Simulation summary

We ran r²SCAN+rVV10 on HoOF (P6$_{3}$mc) and found that its enthalpy of formation is -4.13 eV/atom. Experimentally, HoOF (R-3m) has a formation enthalpy of -1220 kJ/mol (powder, 298 K, oxide melt drop solution calorimetry). We ran GGA-PBE on CeOs$_{2}$Ir$_{2}$B$_{4}$ (P4$_{2}$) and found that its enthalpy of formation is -0.49 eV/atom. We ran r²SCAN on Zr$_{3}$Ni$_{2}$S$_{2}$ (R-3m) and found that its enthalpy of formation is -1.02 eV/atom. We ran r²SCAN+U on Ni$_{4}$MnCl$_{10}$ (C2/m) and found that its enthalpy of formation is -1.16 eV/atom. When Rb$_{2}$PdSe$_{3}$S$_{3}$ (Pm) is calculated with r²SCAN+rVV10, the enthalpy of formation is -0.63 eV/atom. When Li$_{2}$CuSiO$_{4}$ (I-42m) is calculated with r²SCAN, the enthalpy of formation is -2.19 eV/atom. When Ni$_{7}$O$_{8}$ (P2$_{1}$/m) is calculated with r²SCAN+U, the enthalpy of formation is -1.10 eV/atom. When RbNaCrO4 (Cc) is calculated with r²SCAN, the enthalpy of formation is -2.08 eV/atom. When Bi$_{2}$WO$_{6}$ (Aea2) is calculated with r²SCAN+D4, the enthalpy of formation is -1.89 eV/atom. As measured, Bi2WO6 (Pca21) has a formation enthalpy of -1441 kJ/mol, or -1.659 eV/atom (oxide-melt solution calorimetry). When U$_{4}$Os$_{7}$Ge$_{6}$ (Im-3m) is calculated with r²SCAN, the enthalpy of formation is -0.43 eV/atom. We ran r²SCAN on Rb$_{2}$CoCrS$_{4}$ (C2) and found that its enthalpy of formation is -1.03 eV/atom. We ran HSEsol on half-Heusler LiMgBi and found that its enthalpy of formation is -0.37 eV/atom.